First-principles data

formula	symmetry	case	experiment	method	remark	result
Ga₄SrO₇	No. 15	substitutional Sc impurity at the Ga site (site 2 of 2), 1/8 substitution	-	revTPSS	doubtful: it includes the strain energy of another functional's geometry	substitution energy -3.32 eV
UO3	P212121	(100) surface, 7.8 Å film	-	r2SCAN meta-GGA	-	ionization energy 7.62 eV
HgAgSI	No. 51	-	a = 10.159, b = 4.648, c = 9.849 Å (diffraction, on the paper's own axes)	r2SCAN meta-GGA	-	lattice constant a 10.29 Å; lattice constant b 4.656 Å; lattice constant c 9.974 Å
Mn₄VZr	No. 216	neutral vanadium-on-Mn antisite defect, 24 atoms per supercell, pure elements as reference	-	r2SCAN meta-GGA	doubtful: it includes the strain energy of another functional's geometry	formation energy 0.04 eV
Pt₂S₂SeTe	No. 156	neutral Se-site vacancy (site 1 of 2), 36 atoms per supercell	-	rVV10	-	density of states within about 0.4 eV of the Fermi level 0.318 states/eV per atom
LaSc2In3	P4/mmm	-	-	GGA-PBEsol	-	volume 24.1 Å³ per atom
Mn₂HfP₂ (100)	No. 139	film thickness 3.8 Å	-	HSE06 hybrid DFT	-	work function 4.46 eV
Ni₅Pd₂Fe	No. 55	-	-	GGA-PBEsol	-	lattice constant a 5.083 Å; lattice constant b 10.18 Å; lattice constant c 3.605 Å